formula	symmetry	system	theory	remark	result	experimental value
Sn₃S₃Se₂Te	P3m1	ε_biax = +1.6% in the (0001) plane, all other strains zero	rev-vdW-DF2	doubtful: the average over energy may be far from the value at the Fermi level itself, and can even change the other way	density of states within about 0.2 eV of the Fermi level 0.176 states/eV per atom	-
Al₂Ga₂Sc₃N₇	R3m	+1.2% axial strain in the [112̄0] direction	DFT (r2SCAN)	-	volume 10 Å³ per atom	-
As₂SO₂	P1	P1 site ordering, fraction of unlike pairs = 67%	r²SCAN+D3(BJ)	-	volume 20 Å³ per atom	-
WVO4	I41md	+3% uniaxial strain along [100]	DFT (PBEsol)	-	volume 11 Å³ per atom	-
ZnCdMg₂Te₄	I4̄2m	-	M08-SO	-	calculated smallest direct gap 3.609 eV	-
Mo3Ru4Zn	R-3m	-	DFT (r2SCAN)	-	volume 14 Å³ per atom	-
bismuth selenoiodide	P2₁/m	-	rev-vdW-DF2	without LO-TO splitting	highest zone-center phonon 170 cm⁻¹	BiSeI (Pnma): highest zone-centre phonon 181 cm⁻¹ (film, Raman)
Hg₃CdBe₃S₇	R3m	+1% axial strain in the [0001] direction	DFT (r2SCAN)	-	hole mass (harmonic mean over directions) 0.346 m_e; energy relative to the unstrained cell 0.813 meV/atom; uniaxial stress, positive in tension 1.293 GPa	-
AlAu₄U	F4̄3m	-	hybrid DFT (HSE06)	-	formation energy -0.2 eV per atom	-
Al₄Co₃	I4/mmm	(001) plane strained biaxially by -0.75%	MEAM (force field)	doubtful: it relaxed to a cell whose proportions differ from the given one's by over 8%	energy relative to the unstrained cell 1.008 meV/atom; mean in-plane stress, positive in tension -1.721 GPa	-
AlScBa₃O₆	Cmmm	-	SevenNet-l3i5 (machine-learned potential)	-	shear modulus (Hill average) 48.39 GPa; Young's modulus (Hill average) 124.3 GPa; highest zone-centre vibration of the computed cell 641.0 cm⁻¹; energy relative to the Cmcm order 1.108 meV/atom; Poisson's ratio (Hill average) 0.284; longitudinal speed of sound in a polycrystal 5.453 km/s	-
Sn₄Pt	Ccce	+0.5% axial strain in the [100] direction	DFT (r2SCAN)	-	density 9.283 g/cm³; mean distance to the nearest neighbour 2.805 Å; shortest distance from Pt to its first shell of neighbours 2.805 Å; longest distance from Pt to its first shell of neighbours 2.814 Å; mean transverse strain -0.138 %	-
beta-HgS	F-43m	+0.75% biaxial strain in the (001) plane	hybrid DFT (HSE06)	doubtful: the k-mesh, or the interpolation on it, may be too coarse	volume 26 Å³ per atom	unstrained HgS (F-43m): volume 25.05 Å³/atom (diffraction)
CoPd₂Re	I4/mmm	-	hybrid DFT (HSE06)	-	density of states within about 0.2 eV of the Fermi level 0.561 states/eV per atom; mean Fermi velocity 5.091 10⁵ m/s	-
Ba3ZnO4	R-3c	-	DFT (r2SCAN)	-	electron effective mass 0.95 electron masses	-
hcp Co	P63/mmc	spins 90° spiral	DFT (PBEsol)	-	magnetic moment 0.0 μB per atom	Co (P63/mmc): saturation moment per atom 1.715 μB (single crystal, Magnetic balance from -183 degC up)
TaNbPt8	Cmmm	-	PET-OMAD-S (machine-learned potential)	-	shear modulus (Hill average) 81.77 GPa; Young's modulus (Hill average) 221.7 GPa; Poisson's ratio (Hill average) 0.356; longitudinal speed of sound in a polycrystal 4.295 km/s; transverse speed of sound in a polycrystal 2.032 km/s; elastic Debye temperature 273.7 K	-
Ru₂SrSiP	I4mm	-	PET-OMat-S (machine-learned potential)	-	shear modulus (Hill average) 66.02 GPa; Young's modulus (Hill average) 155.0 GPa; elastic constant C11 230.2 GPa; elastic constant C12 82.07 GPa; elastic constant C13 32.69 GPa; elastic constant C33 78.15 GPa	-
carbon disulphide	P4₂/mnm	at 3 gigapascals	DFT (LDA)	-	lowest optical phonon at the zone centre (negative if imaginary) 86.67 cm⁻¹	-
In₂Hf₃	R3̄m	at 0.5 gigapascals	rSCAN	-	calculated band gap 0.0 eV	-
In₂Ni₅	Cccm	ε_biax = +3% in the (001) plane, all other strains zero	DFT (r2SCAN)	-	density of states within about 0.4 eV of the Fermi level 1.048 states/eV per atom; mean in-plane stress, positive in tension 9.043 GPa	-
Al₄SSe₅	C2/m	-	DFT (PBEsol)	-	formation energy -0.8 eV per atom	-
Mg₂HgSeTe₂	C222	-	DFT (PBEsol)	-	calculated smallest direct gap 0.345 eV	-
AgPt₂La₃Mg₃	P6̄2m	-	hybrid DFT (HSE06)	doubtful: it includes the strain energy of another functional's geometry	formation energy -0.8 eV per atom	-
MnNiAl2	P4/mmm	-	SevenNet-0 (machine-learned potential)	-	volume 13 Å³ per atom	-
Cu₄CdMgO₆	Pmm2	-	DFT (PBEsol)	-	density of states within about 0.4 eV of the Fermi level 0.324 states/eV per atom	-
BiGa₂Ir₄Nb₄Sb	I4̄	[110]–[001] shear strain: +2.25%	CHGNet 0.3.0 (machine-learned potential)	-	energy relative to the unstrained cell 0.548 meV/atom; shear stress 0.418 GPa	-
Cu₂BaS₂	I4/mmm	[001]–[100] shear strain: +1.8%	DFT (PBEsol)	-	energy relative to the unstrained cell 0.577 meV/atom; shear stress 0.564 GPa	-
AlSb	R-3m	at 6 GPa	LDA+SOC	-	volume 20 Å³ per atom	AlSb (F-43m) at ambient pressure: volume 28.86 Å³/atom (diffraction)
SnAsSe₂	P2₁/m	-	OFR2	-	density of states within about 0.2 eV of the Fermi level 0.207 states/eV per atom	-
CdMgTe₂	Cm	Cm site ordering, fraction of unlike pairs = 54%	SevenNet-0+D3(BJ) (machine-learned potential)	-	energy relative to the Pmc21 order -0.260 meV/atom	-
Al₅InB₂N₈	P3m1	-	r²SCANh	-	calculated smallest direct gap 2.099 eV	-